Simulation summary

Calculations on Mn3Ir5 (Cmmm) with r²SCAN, with independent particles yield a thin-film extinction coefficient (k) at λ = 365 nm of 4.32 and a refractive index n of the film at 365 nm of 2.53.

With r2SCAN, we obtain for Gd4TiO4Se4 (C2/m, monoclinic) an average volume per atom of 19.7 A^3/atom. Experimentally, it has a volume of 19.56 Å³/atom (diffraction).

With r2SCAN, we obtain for half-Heusler MnCoSb (F-43m, cubic) a density of 7.83 g/cm³, a ΔE vs. competing phases of 50 meV per atom, a cohesive energy per atom of 3.62 eV/atom and a N(EF) of 0.68 per eV per atom.

Calculations on MnCr2O8 (Pnnm) with harmonic phonons (r²SCAN+U, with PBEsol+U's Born charges) yield a lowest q = 0 optical phonon wavenumber at the r2SCAN+U level (negative for an unstable mode) of 71 1/cm, a highest Γ-point phonon frequency without LO-TO splitting (r2SCAN+U) of 1103 1/cm, a lowest phonon frequency at cell-doubling wave vectors (r2SCAN+U, negative if imaginary) of 53 1/cm, a r2SCAN+U most negative phonon frequency (0 if no imaginary modes) of 0 1/cm, a maximum phonon frequency (r2SCAN+U) of 1103 1/cm and a centroid of the r2SCAN+U phonon DOS of 440 1/cm.

Calculations on Mn6Zn2CN (P4/mmm, tetragonal) with r2SCAN yield a density of 6.45 g/cm³, a ΔE vs. competing phases of -7 meV per atom, a cohesive energy per atom of 3.72 eV/atom and a N(EF) of 0.36 per eV per atom.

With r2SCAN, we obtain for SrBi2O6 (0001) (P-31m, trigonal) (remark: perhaps lowered by a distortion) a surface energy σ of 1.48 J/m2.

With r2SCAN, we obtain for La6Rh3Pd (0001) (R3, rhombohedral) a surface energy σ of 0.83 J/m2.

Calculations on Sr6N3Cl2F (P-3m1, trigonal) with rev-vdW-DF2 yield a density of 4.26 g/cm³ and a ΔE vs. competing phases of 3 meV per atom.